Simulation summary

Q: What does r²SCAN give for an alpha-germanium(111) slab (6.7 Å film, hydrogen-capped)?
A: The calculated smallest direct gap is 0.810 eV.

Task: estimate the PBE0@PBE result for the (010) face of Lu₂Se₃ (lutetium(III) selenide) (space group Immm, orthorhombic) (8.3 Å film).
Answer: calculated smallest direct gap 3.268 eV

Measurements on bulk SnO (P4/nmm) find a smallest direct gap of 2.27 eV.
Task: estimate the vdW-DF-cx result for a two-dimensional crystal of tetragonal stannous oxide (2 layers).
Answer: calculated smallest direct gap 2.099 eV

Task: estimate the GGA-PBE result for an ordered Sc₀.₅In₀.₅N(11-20) slab (space group P3m1, trigonal) (5.3 Å film).
Answer: calculated smallest direct gap 1.206 eV

Experimentally, bulk BAs (F-43m) has a smallest direct gap of 4.12 eV (298 K, ellipsometry).
Q: What does GGA-PBE give for a two-dimensional crystal of BAs (boron arsenide) (space group P-6m2, hexagonal) (1 layer)?
A: The calculated smallest direct gap is 0.753 eV.

Task: estimate the GGA-PBEsol result for the (11-20) surface of B2NP (space group R3m) (7.2 Å film) (remark: doubtful: the gap is so narrow that the bands may be crossed or inverted).
Answer: calculated smallest direct gap 0.723 eV

When LiGaO2 (Pna21) is measured, the optical gap is 5.6 eV (at an unstated temperature, on a sample made by ion exchange).
Q: What does HSE06@PBE give for the (110) face of LiGaO₂ (lithium gallium oxide) (space group P4/mmm, tetragonal) (4.2 Å film)?
A: The calculated smallest direct gap is 3.041 eV.

Q: What does GGA-PBEsol give for an In₃PAsSb(11-20) slab (space group P3m1, trigonal) (8.7 Å film)?
A: The calculated smallest direct gap is 0.882 eV.